Simulation summary

aurostibite (gold diantimonide) / LDA / lattice parameter a: 6.625 Å / theoretical density: 10.06 g/cm³ / mean distance to the closest neighbouring atom: 2.747 Å [experiment: a = 6.658 Å (C2), density 9.89 g/cm³ (pyrite type, X-ray density)]
CrTmSi (Pnma, no. 62) / PBE / lattice parameter a: 6.954 Å / b: 4.201 Å / cell parameter along the c axis: 7.443 Å
ordered Co2Si0.25Ge0.75 (P-6m2, no. 187), at 7.5 GPa / r2SCAN / lattice parameter a: 3.895 Å / cell parameter along the c axis: 9.725 Å / theoretical density: 9.325 g/cm³ / mean distance to the closest neighbouring atom: 2.300 Å / minimum first-shell coordination distance d_min of Ge: 2.249 Å / distance from germanium to the furthest atom in its first coordination sphere: 2.583 Å
TiCrC2 (R-3m) / PBE (remark: doubtful) / lattice parameter a: 2.958 Å / cell parameter along the c axis: 14.56 Å / theoretical density: 5.592 g/cm³ / mean distance to the closest neighbouring atom: 2.078 Å / minimum first-shell coordination distance d_min of Cr: 2.059 Å / distance from chromium to the furthest atom in its first coordination sphere: 2.059 Å
ordered GeS0.25Se0.5Te0.25 (Pm, no. 6), +1.5% uniaxial strain along [001] / rev-vdW-DF2 / lattice parameter a: 4.419 Å / b: 3.927 Å / cell parameter along the c axis: 11.23 Å / theoretical density: 5.180 g/cm³ / mean distance to the closest neighbouring atom: 2.560 Å / minimum first-shell coordination distance d_min of S: 2.410 Å
ordered BiSbS0.5Te2.5 (Pm, no. 6), +1.5% uniaxial strain along [100] / PBE+D3(BJ) / lattice parameter a: 7.498 Å / b: 4.243 Å / cell parameter along the c axis: 10.20 Å / theoretical density: 7.044 g/cm³ / mean distance to the closest neighbouring atom: 2.955 Å / minimum first-shell coordination distance d_min of Bi: 2.768 Å
Al5InN6 (P3m1, no. 156) / PBEsol / lattice parameter a: 3.175 Å / cell parameter along the c axis: 15.46 Å / theoretical density: 4.108 g/cm³ / mean distance to the closest neighbouring atom: 1.907 Å / minimum first-shell coordination distance d_min of Al: 1.876 Å / distance from aluminum to the furthest atom in its first coordination sphere: 1.922 Å
Al2Ru3Nb (Cmmm, no. 65), +1.2% uniaxial strain along [001] / PBEsol / lattice parameter a: 4.271 Å / b: 12.69 Å / cell parameter along the c axis: 3.108 Å / theoretical density: 8.870 g/cm³ / mean distance to the closest neighbouring atom: 2.614 Å / minimum first-shell coordination distance d_min of Nb: 2.641 Å
AlSbP2Br2 (P2/m, no. 10) / PBEsol / lattice parameter a: 4.702 Å / b: 3.877 Å / cell parameter along the c axis: 7.780 Å / theoretical density: 4.392 g/cm³ / mean distance to the closest neighbouring atom: 2.463 Å / conventional-cell β: 99.00 deg
Sn3S5Se (P3m1), +2% uniaxial strain along [11-20] / PBE+D3(BJ) / lattice parameter a: 3.702 Å / cell parameter along the c axis: 17.38 Å / theoretical density: 4.737 g/cm³ / mean distance to the closest neighbouring atom: 2.591 Å / minimum first-shell coordination distance d_min of Se: 2.681 Å / distance from selenium to the furthest atom in its first coordination sphere: 2.702 Å
ordered Sn0.5Si0.5O2 (Cmmm, no. 65), -0.8% uniaxial strain along [100] / PBEsol / lattice parameter a: 6.225 Å / b: 6.434 Å / cell parameter along the c axis: 2.968 Å / theoretical density: 5.888 g/cm³ / mean distance to the closest neighbouring atom: 1.834 Å / minimum first-shell coordination distance d_min of Si: 1.748 Å
K2HF (P4/mmm, no. 123), +3% biaxial strain in the (110) plane / PBEsol / lattice parameter a: 3.869 Å / cell parameter along the c axis: 5.570 Å / theoretical density: 1.957 g/cm³ / mean distance to the closest neighbouring atom: 2.678 Å / minimum first-shell coordination distance d_min of H: 2.678 Å / distance from hydrogen to the furthest atom in its first coordination sphere: 2.792 Å
rhodium monosilicide (P2_1/c, no. 14), -3.6% uniaxial strain along [001] / PBE / lattice parameter a: 4.646 Å / b: 4.663 Å / cell parameter along the c axis: 5.434 Å / theoretical density: 8.180 g/cm³ / mean distance to the closest neighbouring atom: 2.411 Å / minimum first-shell coordination distance d_min of Si: 2.411 Å [experiment: RhSi (P21/c): a = 4.589, b = 4.573, c = 5.524 Å (powder, on the paper's own axes); unstrained RhSi (B20, P213): density 8.3 g/cm³]
high-temperature clinoenstatite (magnesium metasilicate) (C2/c, no. 15), -0.75% biaxial strain in the (001) plane / PBE / lattice parameter a: 10.11 Å / b: 8.788 Å / cell parameter along the c axis: 5.385 Å / theoretical density: 3.012 g/cm³ / mean distance to the closest neighbouring atom: 1.709 Å / minimum first-shell coordination distance d_min of Si: 1.604 Å [experiment: unstrained MgSiO3 (enstatite, Pbca): density 3.209 g/cm³ (298 K, specific gravity)]
Na2SiO3 (Cmc21), -2.4% biaxial strain in the (010) plane / PBEsol / lattice parameter a: 10.29 Å / b: 6.219 Å / cell parameter along the c axis: 4.704 Å / theoretical density: 2.692 g/cm³ / mean distance to the closest neighbouring atom: 1.835 Å / minimum first-shell coordination distance d_min of Si: 1.609 Å [experiment: Na2SiO3 (Cmc21): a = 10.43, b = 6.02, c = 4.81 Å (diffraction, on the paper's own axes); unstrained Na2SiO3 (Cmc21): density 2.614 g/cm³]
Mo3Nb (Cmmm, no. 65), +1% uniaxial strain along [010] / r2SCAN / lattice parameter a: 3.179 Å / b: 4.559 Å / cell parameter along the c axis: 8.966 Å / theoretical density: 9.732 g/cm³ / mean distance to the closest neighbouring atom: 2.720 Å / minimum first-shell coordination distance d_min of Nb: 2.779 Å
CrRuCN (P6_3mc, no. 186) / r2SCAN / lattice parameter a: 2.800 Å / cell parameter along the c axis: 10.81 Å / theoretical density: 8.102 g/cm³ / mean distance to the closest neighbouring atom: 1.989 Å / minimum first-shell coordination distance d_min of C: 2.052 Å / distance from carbon to the furthest atom in its first coordination sphere: 2.141 Å
SnNiAg2 (Pmm2, no. 25), +1.5% biaxial strain in the (001) plane / PBEsol / lattice parameter a: 4.611 Å / b: 5.992 Å / cell parameter along the c axis: 4.722 Å / theoretical density: 10.01 g/cm³ / mean distance to the closest neighbouring atom: 2.759 Å / minimum first-shell coordination distance d_min of Ni: 2.786 Å
ScBN2 (Amm2) / PBEsol / lattice parameter a: 13.69 Å / b: 4.959 Å / cell parameter along the c axis: 4.553 Å / theoretical density: 3.602 g/cm³ / mean distance to the closest neighbouring atom: 1.597 Å
ordered WS1.25Se0.75 (P3m1, no. 156), -2% biaxial strain in the (0001) plane / PBE+D3(BJ) / lattice parameter a: 3.136 Å / cell parameter along the c axis: 24.94 Å / theoretical density: 8.852 g/cm³ / mean distance to the closest neighbouring atom: 2.429 Å / minimum first-shell coordination distance d_min of W: 2.397 Å / distance from tungsten to the furthest atom in its first coordination sphere: 2.520 Å
Sn2GeSi (Pm), -3% uniaxial strain along [001] / PBE / lattice parameter a: 7.548 Å / b: 4.348 Å / cell parameter along the c axis: 13.75 Å / theoretical density: 4.977 g/cm³ / mean distance to the closest neighbouring atom: 2.546 Å / minimum first-shell coordination distance d_min of Ge: 2.447 Å
MgLaLiAs2 (Pmmm, no. 47), at 5 GPa / PBEsol / lattice parameter a: 3.998 Å / b: 4.039 Å / cell parameter along the c axis: 6.002 Å / theoretical density: 5.482 g/cm³ / mean distance to the closest neighbouring atom: 2.721 Å / average of the 8 shortest interatomic distances from the Mg site: 2.736 Å
diplatinum silicide (P6_3/mmc, no. 194), at 6 GPa / r2SCAN / lattice parameter a: 4.034 Å / cell parameter along the c axis: 6.181 Å / theoretical density: 15.95 g/cm³ / mean distance to the closest neighbouring atom: 2.484 Å / mean first-shell distance ⟨R⟩ for the Pt site: 2.786 Å [experiment: Pt2Si (I4/mmm) at ambient pressure: density 16.268 g/cm³ (X-ray)]
ordered Cd0.5Zn0.5S (P3m1, no. 156), +1.5% uniaxial strain along [1-100] / PBE / lattice parameter a: 4.047 Å / cell parameter along the c axis: 6.610 Å / theoretical density: 4.330 g/cm³ / mean distance to the closest neighbouring atom: 2.413 Å / minimum first-shell coordination distance d_min of S: 2.352 Å / distance from sulfur to the furthest atom in its first coordination sphere: 2.560 Å
scotlandite (lead sulphite), +1% uniaxial strain along [001] / PBEsol / lattice parameter a: 4.472 Å / b: 5.311 Å / cell parameter along the c axis: 6.366 Å / theoretical density: 6.569 g/cm³ / mean distance to the closest neighbouring atom: 1.749 Å / minimum first-shell coordination distance d_min of S: 1.539 Å [experiment: PbSO3 (P21/m): a = 4.542, b = 5.333, c = 6.413 Å (single crystal, X-ray diffraction, on the paper's own axes); unstrained PbSO3 (scotlandite, monoclinic, P21/m): density 6.44 g/cm³ (calculated from X-ray cell)]
ordered Hf0.5Zr0.5C (R-3m, no. 166), -1.5% biaxial strain in the (0001) plane / PBEsol / lattice parameter a: 3.230 Å / cell parameter along the c axis: 32.42 Å / theoretical density: 9.989 g/cm³ / mean distance to the closest neighbouring atom: 2.299 Å / minimum first-shell coordination distance d_min of Zr: 2.312 Å / distance from zirconium to the furthest atom in its first coordination sphere: 2.315 Å
PdPt3GeSi3 (Pm, no. 6), +1% biaxial strain in the (010) plane / r2SCAN / lattice parameter a: 5.717 Å / b: 3.560 Å / cell parameter along the c axis: 6.101 Å / theoretical density: 11.35 g/cm³ / mean distance to the closest neighbouring atom: 2.436 Å / minimum first-shell coordination distance d_min of Pd: 2.465 Å
LiInO (P4/mmm, no. 123), at 10 GPa / PBEsol / lattice parameter a: 2.857 Å / cell parameter along the c axis: 4.374 Å / theoretical density: 6.410 g/cm³ / mean distance to the closest neighbouring atom: 2.076 Å / minimum first-shell coordination distance d_min of In: 2.187 Å / distance from indium to the furthest atom in its first coordination sphere: 2.187 Å
WMo3S8 (Imm2) / PBE+D3(BJ) / lattice parameter a: 3.150 Å / b: 24.16 Å / cell parameter along the c axis: 5.456 Å / theoretical density: 5.824 g/cm³ / mean distance to the closest neighbouring atom: 2.400 Å / minimum first-shell coordination distance d_min of W: 2.399 Å
simple cubic elemental antimony / PBE / lattice parameter a: 3.112 Å / theoretical density: 6.710 g/cm³ / mean distance to the closest neighbouring atom: 3.112 Å / minimum first-shell coordination distance d_min of Sb: 3.112 Å / distance from antimony to the furthest atom in its first coordination sphere: 3.112 Å [experiment: a = 3.16 Å (diffraction); Sb (phase not stated): density 6.691 g/cm³ (298 K, compressed)]
NbW3S7Se (P3m1), +1.6% uniaxial strain along [11-20] / r2SCAN+D3(BJ) / lattice parameter a: 3.226 Å / cell parameter along the c axis: 24.73 Å / theoretical density: 6.991 g/cm³ / mean distance to the closest neighbouring atom: 2.427 Å / minimum first-shell coordination distance d_min of S: 2.403 Å / distance from sulfur to the furthest atom in its first coordination sphere: 2.453 Å
Fe2RbS3 (Cmcm, no. 63), -0.8% uniaxial strain along [100] / PBE / lattice parameter a: 9.104 Å / b: 11.62 Å / cell parameter along the c axis: 5.177 Å / theoretical density: 3.557 g/cm³ / mean distance to the closest neighbouring atom: 2.356 Å / minimum first-shell coordination distance d_min of S: 2.133 Å [experiment: Fe2RbS3 (Cmcm): a = 9.22, b = 11.243, c = 5.445 Å (diffraction, on the paper's own axes)]